Ti3V2CN4 in R3m, +5.4% shear strain between [0001] and [1-100] by GFN1-xTB (tight binding) -> energy relative to the unstrained cell 8.078 meV/atom, shear stress 5.598 GPa
Mo2PtAg in Pmm2, -2% uniaxial strain along [001] by PBE -> density of states within about 0.2 eV of the Fermi level 0.642 states/eV per atom, mean Fermi velocity 3.566 10⁵ m/s, energy relative to the unstrained cell 5.978 meV/atom, uniaxial stress, positive in tension -6.118 GPa
VNbO4 in Cmmm by PBEsol -> volume 10.8 Å³ per atom
InGa5N6 in Cm by GLLB-SC -> hole mass (harmonic mean over directions) 0.497 m_e
PbH2GeO4 in I-42d, at 6 GPa by mBJ -> hole mass (harmonic mean over directions) 2.186 m_e
chalcopyrite CuGaSe2, at 2 GPa by PBE (remark: doubtful: the gap is so narrow that the bands may be crossed or inverted) -> calculated band gap 0.12 eV [experiment: CuGaSe2 (chalcopyrite, I-42d) at ambient pressure: band gap = 1.68 eV (300 K)]
ordered CdS0.5Se0.5 in P3m1 by PBEsol (remark: without LO-TO splitting) -> top optical phonon 289 cm⁻¹
Sr2Y2CP2 in P-6m2, +3% uniaxial strain along [1-100] by PET-MAD-S 1.6 (machine-learned potential) -> volume 27.4 Å³ per atom
WGeSi in Fdd2 by BLYP (remark: doubtful: it includes the strain energy of another functional's geometry) -> energy of formation 0.40 eV per atom
GaAlN2 in P3m1, P3m1 order with 17% unlike pairs by LDA (remark: doubtful: it includes the strain energy of another functional's geometry) -> energy relative to the P3m1 order with 33% unlike pairs -0.442 meV/atom
cotunnite (PbCl2) in Pnma, +1.6% uniaxial strain along [100], other dimensions held by PBEsol -> energy relative to the unstrained cell 0.856 meV/atom, uniaxial stress, positive in tension 0.653 GPa
HfZr2MoN4 in Pmm2 by LDA -> energy of formation -1.78 eV per atom
B3N2P in Imm2, +1.5% shear strain between [001] and [100] by PBE -> energy relative to the unstrained cell 1.457 meV/atom, shear stress 4.003 GPa
In5GaN6 in P31m by LDA -> lattice constant a 5.972 Å, lattice constant c 5.576 Å, density 7.017 g/cm³, mean distance to the nearest neighbour 2.050 Å, shortest distance from In to its first shell of neighbours 2.118 Å, longest distance from In to its first shell of neighbours 2.162 Å
AuIn3 in I4/mmm by r2SCAN+rVV10 (remark: doubtful: it includes the strain energy of another functional's geometry) -> energy of formation -0.02 eV per atom
rutile VO2 in P42/mnm, +0.8% biaxial strain in the (001) plane by PBEsol (remark: doubtful) -> spin polarisation near the Fermi level 78.85 %
ordered Ge0.1Si0.9 in I-4m2, +1.6% uniaxial strain along [100] by PBEsol (remark: doubtful: the gap is so narrow that the bands may be inverted) -> hole mass (harmonic mean over directions) 0.210 m_e
ordered Mg0.5Hg0.5F2 in Cmmm by GLLB-SC (remark: doubtful) -> hole mass (harmonic mean over directions) 1.421 m_e
La2O3 in P-3m1 by PBE -> volume 16.7 Å³ per atom [experiment: La2O3 (Ia-3): volume = 18.62 Å³/atom (diffraction)]
ordered W0.5Mo0.5S0.75Se1.25 in Cm by PET-OMat-S+D3(BJ) (machine-learned potential) -> volume 18.9 Å³ per atom
Mn2PBr in R3m, at 2 GPa by PBE (remark: not the ground state) -> calculated band gap 0.00 eV
PdNi3In2 in P-6m2, -1.5% biaxial strain in the (0001) plane, other dimensions held by PBEsol -> calculated band gap 0.00 eV
Pb4SnSe5 in I4/mmm by LDA -> energy of formation -0.51 eV per atom
KF in Fm-3m, +0.5% uniaxial strain along [111] by LDA -> volume 17.2 Å³ per atom [experiment: unstrained KF (Fm-3m): volume = 19.11 Å³/atom (diffraction)]
Cd5ZnSSe5 in Pm, +1.2% uniaxial strain along [010] by SevenNet-l3i5 (machine-learned potential) -> volume 28.2 Å³ per atom
Ti3MoSi4 in Pm, +1% uniaxial strain along [010] by PBEsol -> density of states within about 0.2 eV of the Fermi level 0.632 states/eV per atom
ordered VCl1.5Br1.5, 2D sheet, on the lattice of Ti2Cl3Br3 by PBE -> lowest optical phonon at the zone centre (negative if imaginary) 69.03 cm⁻¹
Sn2PtS5Se in P3m1 by LDA (remark: doubtful: it includes the strain energy of another functional's geometry) -> energy of formation -0.47 eV per atom
LiRu2CuO6 in R32 by PBE -> energy of formation -1.04 eV per atom
CrSBr in Pmmn, spins alternating (010) planes by PBEsol -> calculated band gap 0.49 eV [experiment: CrSBr (Pmmn): optical gap = 1.37 eV (20 K, exciton resonance from polarised reflectance)]
In2BAlN4 in Pm by PBEsol -> mean distance from the B site to its 4 nearest neighbours 1.754 Å
KLaRu2O6 in Amm2, +1.2% biaxial strain in the (001) plane by MACE-MPA-0 (machine-learned potential) -> volume 12.8 Å³ per atom